formula, symmetry, case, experiment, method, result
Rb2VI4Cl2, C2/m, -, -, r²SCAN+U+rVV10, formation energy from the elements -1.25 eV per atom
Zr12Ti3MnRu8O4, R-3m, "double counting: fixed, bands: r2scan, kelvin: 600", -, "r²SCAN+DMFT at 600 K with a fixed double counting, paramagnetic", DMFT bandgap E_g in the PM phase 0.0 eV; long-lived local magnetic moment (DMFT) 2.73 Bohr magnetons; equal-time local moment from DMFT 3.12 Bohr magnetons
Gd3RuO7, Cmc2_1, -, Gd3RuO7 (Cmcm): volume = 13.11 Å³/atom (diffraction), r2SCAN, volume per atom 13.2 Å³ per atom
Mg2ZrAu, P3, -, -, r2SCAN, formation energy from the elements -0.37 eV per atom
Ti2MoC3, Pnma, -, -, isotropic Eliashberg theory in PBEsol, isotropic Eliashberg T_c 9.3 K
Pr2Cd3Sb4, P-3m1, -, -, r²SCAN+rVV10, crystallographic density D_x 6.62 g cm⁻³; decomposition energy (negative if stable) 42 meV per atom; electronic DOS g(E_F) 0.03 per eV per atom
MgGeBi2, R3m, -, -, r²SCAN+rVV10, formation energy from the elements -0.02 eV per atom
ZrReO4, I4_1md, -, -, r2SCAN, maximum local moment m_max 1.34 Bohr magnetons; volume magnetization μ_0M 0.00 T; E(lowest non-FM order) − E(FM) -154 meV per magnetic atom
(11-20)-oriented rhombohedral CsGeBr3 surface, R3m, -, -, r²SCAN+rVV10, surface energy 0.18 J m-2
AlCO4, P-1, -, -, r²SCAN+rVV10, formation energy from the elements -2.04 eV per atom
AuSn2SiAs3, R3m, -, -, r²SCAN+rVV10, net spin moment 0.00 Bohr magnetons per atom
Co8NiPd, P4/m, -, -, r2SCAN, formation energy from the elements 0.04 eV per atom
Mg2Ga2O5, C2, -, -, r2SCAN, formation energy from the elements -2.50 eV per atom
LaY2GaO6, P1, -, -, r2SCAN, volume per atom 14.1 Å³ per atom
Hf3V8Mn, P-4m2, -, -, PBEsol, net spin moment 0.00 Bohr magnetons per atom
RuHg3Sn, R-3m, -, -, r²SCAN+rVV10, net spin moment 0.00 Bohr magnetons per atom